Calculations on SnO2 (space group P4_2/nmc, #137) with r2SCAN yield an average volume per atom of 11.4 Å³ per atom. As measured, SnO2 (P42/mnm) has a volume of 11.91 Å³/atom (diffraction).

Calculations on an isolated sheet of BiSb3Se2Te4 (uniaxial ΔL/L0 = -0.8% along the in-plane direction orthogonal to a shortest lattice vector) with HSE06 yield an ionization potential of 5.17 eV.

Calculations on SnGeO4 (space group Pnc2, #30) with revTPSS yield a hole conductivity effective mass (directional harmonic mean) of 2.011 m_0.

With RPBE, we obtain for MgGeN2 (space group P2_1/c, #14) (+1% (010) biaxial strain) an elastic strain energy of 1.534 meV per atom and a mean biaxial stress (tension positive) of 1.957 GPa.

With PBEsol, we obtain for HfZrPbSnO6 (space group Imm2, #44) a CBM effective mass of 0.32 m_0.

Calculations on TaY3O7 (space group Cmcm, #63) (16 GPa) with PBEsol yield a longest O–neighbour distance in the first coordination sphere of 2.277 Å and a volume change of -7.558 %.

With PBEsol, we obtain for Cd2Y2KCsN4 (space group I-42m, #121) (remark: doubtful: the gap is so narrow that the bands may be inverted) a hole conductivity effective mass (directional harmonic mean) of 1.729 m_0.

With PET-OMat-S (machine-learned potential), we obtain for NiNa2Cl4 (space group I4_1/amd, #141) (+3% (001) biaxial strain) an elastic strain energy of 3.589 meV per atom and a mean biaxial stress (tension positive) of 0.941 GPa.

Calculations on AlGa7As8 (space group Cm, #8) with GFN1-xTB (tight binding) yield an average volume per atom of 23.8 Å³ per atom.

With r2SCAN, we obtain for NbHf2O6 (space group P-3m1, #164) (+3% (0001) biaxial strain) (remark: doubtful: the average over energy may be far from the value at the Fermi level itself, and can even change the other way) a D(E) averaged from about 0.2 eV below to about 0.2 eV above EF of 0.729 states/eV per atom.

With PET-OMAD-S (machine-learned potential), we obtain for ZrHfSi4 (space group F222, #22) an average volume per atom of 16.0 Å³ per atom.

With PBE0@PBE, we obtain for W2Mo2Se7Te (space group Pm) (+2% biaxial strain in the (001) plane) a calculated Eg of 1.76 eV.

With PET-OMat-S (machine-learned potential), we obtain for ScB7N8 (space group Imm2, #44) (remark: doubtful: it includes the strain energy of another functional's geometry) an enthalpy of formation of -0.72 eV atom⁻¹.

Calculations on rocksalt ZnO (space group Fm-3m, #225) with r2SCAN (remark: doubtful: it includes the strain energy of another functional's geometry) yield a structural energy difference relative to the P42/mnm form of 81.70 meV per atom.

With PBE, we obtain for RuPt4 (space group I4/mmm) (+0.75% biaxial strain in the (001) plane) a relative change in the (001) interplanar spacing of -0.853 %.

Calculations on TiHfPb2O6 (space group P4/mmm, #123) with LDA+U (remark: doubtful) yield a CBM effective mass of 0.79 m_0.

With SevenNet-l3i5 (machine-learned potential), we obtain for EuNiPdAl9 (space group P-6m2) a C44 of 27.51 GPa, a Poisson's ratio (Voigt–Reuss–Hill average) of 0.369, an aggregate compressional wave velocity VP of 5.226 km s⁻¹, a vt (polycrystal) of 2.384 km s⁻¹ and an elastic Debye temperature θD of 304.0 K.

With HSE06, we obtain for Sr3ZrIrO7 (space group I4mm) a highest spin magnetic moment among all atomic sites of 0.494 μ_B.

Calculations on Ag3Sb (space group Pmm2) (+1.5% biaxial strain in the (001) plane, other dimensions held) with PBE yield a calculated Eg of 0.00 eV. Measurements on unstrained Ag3Sb (phase not stated) find a band gap of 0 eV (metallic, no gap).

With PBE, we obtain for PbSiGe2 (space group P-4m2, #115) an average volume per atom of 27.0 Å³ per atom.

With r2SCAN, we obtain for NbCrO4 (space group Cmmm, #65) ((010)-layered antiferromagnetic order) a magnetization M of 0.00 μB per atom.

Calculations on Sn2GaInNi4 (space group Pmmm, #47) with PBE yield a D(E) averaged from about 0.2 eV below to about 0.2 eV above EF of 0.330 states/eV per atom.

With PET-MAD-S 1.6 (machine-learned potential), we obtain for Nb2F (space group Fmmm, #69) a lowest zone-centre optic mode frequency (negative when imaginary) of 138.9 cm⁻¹.

Calculations on Zn3CaO4 (space group R3m, #160) with r2SCAN yield a calculated Eg^dir of 1.480 eV.